Q: What does r2SCAN, harmonic give for villiaumite (NaF)?
A: The minimum optical phonon frequency at q = 0 (r2SCAN, imaginary given as negative) is 262 cm⁻¹, the largest vibrational wavenumber at the Brillouin-zone centre (r2SCAN, LO shift omitted) is 262 cm⁻¹, the lowest r2SCAN phonon frequency at zone-boundary points q = G/2 (negative if imaginary) is 145 cm⁻¹, the r2SCAN most negative phonon frequency (0 if no imaginary modes) is 0 cm⁻¹, the phonon cutoff frequency from r2SCAN is 420 cm⁻¹ and the r²SCAN mean phonon frequency is 232 cm⁻¹.
As measured, it has a highest zone-centre phonon of 250.5 cm⁻¹.